DFT results

crystal & space group & system & method & remark & result & experimental value \\
\hline
rutile SnO$_2$ & - & - & DFT (PBE) & - & volume 12.6 Å³/atom & volume = 11.97 Å³/atom (diffraction) \\
LiB$_2$C$_4$ & #38 & (0 1 0) face, 7.9 Å thick film & DFT (PBEsol) & - & mean distance to the nearest neighbour 1.554 Å; distance between the film's outermost nuclei 6.306 Å; shortest distance between two atoms 1.396 Å & - \\
In & #194 & (10$\bar{1}$0) face, 5.7 Å thick film & DFT (r2SCAN) & - & density of states within about 0.2 eV of the Fermi level 0.451 states/eV per atom & - \\
TaSe$_2$ & #194 & neutral missing Ta atom, selenium-rich, 24 atoms/cell & SCAN & doubtful: it includes the strain energy of another functional's geometry & formation energy 1.42 eV & - \\
Pb$_2$SO & - & two-dimensional crystal & DFT (PBE) & - & ionization energy 4.14 eV & - \\
LiF$_2$H & #166 & neutral missing H atom, 32-atom supercell, -2% in-plane biaxial strain, (0001)-oriented in the ordered crystal's frame, pure-element reservoirs & r2SCAN+D3(BJ) & doubtful: it includes the strain energy of another functional's geometry & formation energy 4.09 eV & - \\
Sr2TiSnO6 & P4/mbm & (100) surface, 8.5 Å film & optB88-vdW & - & calculated band gap 2.20 eV & - \\
In$_3$Ga$_2$As$_3$Sb$_2$ & #8 & - & DFT (r2SCAN) & - & lattice constant a 7.498 Å; lattice constant b 4.329 Å; lattice constant c 17.90 Å & - \\
MoSiC$_2$ & #160 & - & DFT (PBE) & - & lattice constant a 3.115 Å; lattice constant c 16.76 Å; density 5.238 g/cm³; mean distance to the nearest neighbour 1.938 Å; shortest distance between two atoms 1.881 Å & - \\
Ti$_2$N$_2$ClBr & #160 & - & rSCAN & - & calculated band gap 0.84 eV & - \\
LiMgN & #131 & (1 0 1) face, 5.8 Å thick film & HSE06@PBE & - & calculated smallest direct gap 2.089 eV & bulk LiMgN (alloy, Fm-3m): band gap = 3.2 eV (photoacoustic spectroscopy) \\
D019 Ti3Sn & P63/mmc & - & RPBE & - & calculated band gap 0.00 eV & - \\
ZrGeO$_4$ & #119 & (1 0 0) face, 3.9 Å thick film & DFT (PBEsol) & doubtful: it includes the strain energy of another functional's geometry & surface energy 0.81 J/m2 & - \\
YB$_2$C$_2$ & #127 & - & DFT (r2SCAN) & - & volume 10.2 Å³/atom & - \\
HfZr$_2$Ti$_2$N$_5$ & #8 & O substitutional on N (next to 1 Hf, 1 Ti and 4 Zr), 1 out of 15 & DFT (PBEsol) & - & substitution energy -1.49 eV & - \\
Y$_2$ZnCu & #225 & - & DFT (PBEsol) & - & formation energy -0.24 eV/atom & - \\